First-principles data

Experimentally, unstrained Fe3Ga (Pm-3m) has a = 3.701 Å (diffraction).
Task: estimate the PBEsol result for L12 Fe3Ga [Pm-3m] (+0.75% uniaxial strain along [111]).
Answer: a-axis length 3.604 Å, density 8.419 g cm⁻³, nearest-neighbor distance averaged over all atoms 2.541 Å, smallest first-neighbour distance of gallium 2.541 Å, longest center-to-vertex distance in the Ga coordination polyhedron 2.556 Å and mean transverse strain ε_trans -0.151 %

When unstrained YCoIn5 (P4/mmm) is measured, a = 4.551, c = 7.433 Å.
Task: estimate the r2SCAN result for YCoIn5 [P4/mmm] (+2.4% strain applied along the [001] axis).
Answer: a-axis length 4.522 Å, unit-cell parameter c 7.633 Å, density 7.682 g cm⁻³, nearest-neighbor distance averaged over all atoms 2.834 Å, smallest first-neighbour distance of yttrium 3.197 Å and longest center-to-vertex distance in the Y coordination polyhedron 3.269 Å